Within GGA-PBEsol, hexagonal ZnSe (+0.75% (0001) biaxial strain) is found to have an average volume per atom of 22.7 Å^3/atom. In the lab, unstrained ZnSe (P63mc) shows a volume of 22.39 Å³/atom (diffraction).
GaAlPSb in R3m was studied in GGA-PBEsol, where its average volume per atom equals 24.7 Å^3/atom.
Within PET-MAD-S 1.6 (machine-learned potential), TaW2Mo2C5 in P3m1 (ordering with P3m1 symmetry, 20% of pairs unlike) is found to have an average volume per atom of 10.7 Å^3/atom.
Within GGA-PBE, Sc3InN4 in C2/m (-1% (001) biaxial strain) is found to have an average volume per atom of 11.8 Å^3/atom.
Within GGA-PBE, Ga5AlP6 in Cm (-3% axial strain in the [010] direction) is found to have an average volume per atom of 20.5 Å^3/atom.
Within PET-MAD-S 1.6 (machine-learned potential), hexagonal Co2Ge in P63/mmc (at 4 GPa) is found to have an average volume per atom of 10.9 Å^3/atom.
ScInYGaN4 in P2/m (-0.8% axial strain in the [100] direction) was studied in GGA-PBEsol, where its average volume per atom equals 12.0 Å^3/atom.
hexagonal close-packed Na was studied in GGA-PBEsol, where its average volume per atom equals 36.4 Å^3/atom. As measured, it has a volume of 37.81 Å³/atom (5 K, diffraction).
chalcopyrite CuGaSe2 in I-42d was studied in DFT-LDA, where its average volume per atom equals 21.0 Å^3/atom. In the lab, it shows a volume of 21.76 Å³/atom (293 K, diffraction).
Ca2ScNbO6 in P4/mmm was studied in r²SCAN, where its average volume per atom equals 12.9 Å^3/atom.
Within CHGNet 0.3.0 (machine-learned potential), RbAlO2 in Fd-3m is found to have an average volume per atom of 16.6 Å^3/atom. In experiments on it, the volume is 15.47 Å³/atom (diffraction).
Within SevenNet-0+D3(BJ) (machine-learned potential), SrSnZr2O6 in P4/mmm (at 4 GPa) is found to have an average volume per atom of 14.2 Å^3/atom.